First-principles data

HSE06 run on zircon-type HfSiO4, Na_Hf defect, 25% Na finished: calculated largest gap near EF = 4.358 eV, calculated energy of the lowest unoccupied state relative to the highest occupied state = 0.646 eV, total spin magnetic moment of the cell = 3 μB, maximum site-projected spin moment = 0.438 μB [experiment: undoped HfSiO4 (amorphous): band gap 6.0 eV]
DD-RSH-CAM run on Hf1 Mg1 O7 Ti2 in C2, Ti_i⁰ defect, 33-atom cell (remark: doubtful) finished: calculated largest gap near EF = 3.571 eV
DD-PBE0 run on Bi2 Cl1 Gd1 O4 in P4/mmm finished: calculated largest gap near EF = 2.446 eV, calculated energy of the lowest unoccupied state relative to the highest occupied state = 2.446 eV, maximum site-projected spin moment = 6.824 μB [experiment: band gap 2.34 eV (powder, diffuse reflectance)]
HSE06 run on Mg5Zn3O8 in F222, neutral Mg vacancy (site 1 of 3), 32-atom cell (remark: doubtful: a hybrid seldom loses a moment, so this one has probably kept a false state from its start) finished: calculated largest gap near EF = 3.408 eV, calculated energy of the lowest unoccupied state relative to the highest occupied state = 0.000 eV, total spin magnetic moment of the cell = 0.000 μB, maximum site-projected spin moment = 0.283 μB
HISS run on FeC6N6H8O2 in C2/m, F_O defect, 1 in 4 (remark: doubtful) finished: calculated largest gap near EF = 1.187 eV
r2SCAN run on In6AlPSb6 in P1 finished: calculated largest gap near EF = 0.391 eV, calculated energy of the lowest unoccupied state relative to the highest occupied state = 0.391 eV
HSE06 run on AgAl3As2Se2 in P-4m2 finished: calculated largest gap near EF = 2.067 eV, calculated energy of the lowest unoccupied state relative to the highest occupied state = 2.067 eV
HSE06 run on stannite Cu2CdSnSe4 in I-42m, Si substituting for Sn, 20% Si (remark: doubtful) finished: calculated largest gap near EF = 0.771 eV [experiment: undoped Cu2CdSnSe4 (I-42m): band gap 0.96 eV]
TPSSh run on Zn3Ga2Se6 in R3, S substituting for Se (site 1 of 4), 1 in 18 finished: calculated largest gap near EF = 2.083 eV, calculated energy of the lowest unoccupied state relative to the highest occupied state = 2.083 eV
HSE06 run on Ba1 Si2 in P4_332, Eu_Ba defect, 1 in 8 finished: calculated largest gap near EF = 0.399 eV, calculated energy of the lowest unoccupied state relative to the highest occupied state = 0.399 eV, total spin magnetic moment of the cell = 7 μB, maximum site-projected spin moment = 6.720 μB [experiment: undoped Ba1 Si2 (orthorhombic, Ba1 Si2 type, Pnma): band gap 1.3 eV (300 K, indirect; one of two listed values)]
r2SCAN run on Fe1 Rb1 Se2 in C2/c, V_Fe⁰ defect, 32-atom cell finished: calculated largest gap near EF = 0.339 eV, calculated energy of the lowest unoccupied state relative to the highest occupied state = 0.214 eV
HSE06 run on alpha-MoTe2, Ti_Mo defect, 1 in 8 finished: calculated largest gap near EF = 0.655 eV, calculated energy of the lowest unoccupied state relative to the highest occupied state = 0.305 eV [experiment: undoped MoTe2 (2H, P63/mmc): band gap 0.88 eV (300 K, infrared measurement at ambient conditions)]
r2SCAN run on Cd3 Se2 Te3 Zn2 in Cm, In_Cd defect (next to 4 Se), 1 in 9 (remark: doubtful: the moment doesn't fit the electron count, so bands are partly filled on this k-mesh) finished: calculated largest gap near EF = 0.371 eV, calculated energy of the lowest unoccupied state relative to the highest occupied state = 0.000 eV
revM11 run on Ge1 Rb2 Zn1 in Cmcm finished: calculated largest gap near EF = 4.859 eV, calculated energy of the lowest unoccupied state relative to the highest occupied state = 4.859 eV
r2SCAN-L run on O5 Pb2 Te1 in P-1 finished: calculated largest gap near EF = 1.984 eV, calculated energy of the lowest unoccupied state relative to the highest occupied state = 1.984 eV
HSE06 run on β-HgS in F-43m, Cl_S defect, 1 in 16 finished: calculated largest gap near EF = 0.348 eV, calculated energy of the lowest unoccupied state relative to the highest occupied state = 0.000 eV [experiment: HgS (F-43m): optical gap 0.54 eV (film, absorption edge from transmission and reflection)]
HSE06 run on Cd1 Mg1 Se1 Te1 in R3m, Zn_Cd defect, 25% Zn finished: calculated largest gap near EF = 1.941 eV, calculated energy of the lowest unoccupied state relative to the highest occupied state = 1.941 eV
HSE06 run on AgGaO2 in Pna21, P substituting for O (3-fold site), 1 in 16 finished: calculated largest gap near EF = 0.952 eV, calculated energy of the lowest unoccupied state relative to the highest occupied state = 0.952 eV, total spin magnetic moment of the cell = 1 μB, maximum site-projected spin moment = 0.293 μB [experiment: undoped AgGaO2 (Pna21): band gap 2.2 eV (powder)]
HSE06 run on MgZn6Se7 in R3m, neutral Se vacancy (site 1 of 7), 42-atom cell finished: calculated largest gap near EF = 2.455 eV, calculated energy of the lowest unoccupied state relative to the highest occupied state = 2.455 eV
r2SCAN run on Hf1 O6 Ti2 in P1, Li_i⁰ defect, 36-atom cell finished: calculated largest gap near EF = 2.596 eV, calculated energy of the lowest unoccupied state relative to the highest occupied state = 0.351 eV
r2SCAN run on Mn1 O4 Se1 in Pnma, N_O defect (2-fold site), 3.12% N (remark: not the ground state; doubtful) finished: calculated largest gap near EF = 0.806 eV
RS-DDH run on Be2 S1 Se5 Zn4 in P3m1, Se_S⁰ defect, 48-atom cell finished: calculated largest gap near EF = 3.055 eV, calculated energy of the lowest unoccupied state relative to the highest occupied state = 3.055 eV
PBEsol run on Ag1 Ga2 Li1 Se4 in I-4, I_Se defect, 1 in 20 finished: calculated largest gap near EF = 1.119 eV, calculated energy of the lowest unoccupied state relative to the highest occupied state = 0.000 eV [experiment: undoped Li0.5Ag0.5GaSe2 (alloy, I-42d): band gap 2.2 eV]
HSE06 run on Ba2In2O5 in C2/c, neutral Ba vacancy (site 2 of 2), 36-atom cell finished: calculated largest gap near EF = 1.418 eV, calculated energy of the lowest unoccupied state relative to the highest occupied state = 0.000 eV, total spin magnetic moment of the cell = 2 μB, maximum site-projected spin moment = 0.746 μB [experiment: Ba2In2O5 (Ima2): optical gap 2.94 eV (at an unstated temperature, by diffuse reflectance spectroscopy, on a polycrystal)]
r2SCANh run on In1 Si1 Te3 in P-31m finished: calculated largest gap near EF = 1.037 eV, calculated energy of the lowest unoccupied state relative to the highest occupied state = 1.037 eV
DD-r2SCANH run on Al1 In2 N4 Sc1 in P2/m, As_N defect (next to 2 Al, 3 In and 1 Sc), 1 in 16 finished: calculated largest gap near EF = 2.038 eV, calculated energy of the lowest unoccupied state relative to the highest occupied state = 2.038 eV
r2SCAN-L run on Al21 As9 P11 Si1 in P3 finished: calculated largest gap near EF = 1.550 eV, calculated energy of the lowest unoccupied state relative to the highest occupied state = 0.000 eV
LDA run on N4 Ta2 Zn1 in Fd-3m, C_N defect, 1 in 32 finished: calculated largest gap near EF = 0.670 eV, calculated energy of the lowest unoccupied state relative to the highest occupied state = 0.000 eV
SOGGA run on K2NaYI6 in R3, Te substituting for I (site 2 of 2), 1 in 18 finished: calculated largest gap near EF = 2.303 eV, calculated energy of the lowest unoccupied state relative to the highest occupied state = 0.233 eV
HSE12s run on Hg1 S3 Te1 Zn3 in R3m, V_Zn⁰ defect (site 2 of 3), 32-atom cell (remark: doubtful: the moment doesn't fit the electron count, so bands are partly filled on this k-mesh) finished: calculated largest gap near EF = 0.694 eV, calculated energy of the lowest unoccupied state relative to the highest occupied state = 0.000 eV, total spin magnetic moment of the cell = 1 μB, maximum site-projected spin moment = 0.353 μB
MS0 run on sphalerite-type CdTe, Nb_Cd defect, 6.25% Nb (remark: doubtful: the moment doesn't fit the electron count, so bands are partly filled on this k-mesh) finished: calculated largest gap near EF = 0.564 eV, calculated energy of the lowest unoccupied state relative to the highest occupied state = 0.000 eV [experiment: undoped CdTe (zincblende, F-43m): band gap 1.43 eV (298 K)]
r2SCAN run on Al7 As6 P1 in R3m, Al_As⁰ defect (site 5 of 6), 42-atom cell (remark: doubtful: the moment doesn't fit the electron count, so bands are partly filled on this k-mesh) finished: calculated largest gap near EF = 0.211 eV, calculated energy of the lowest unoccupied state relative to the highest occupied state = 0.000 eV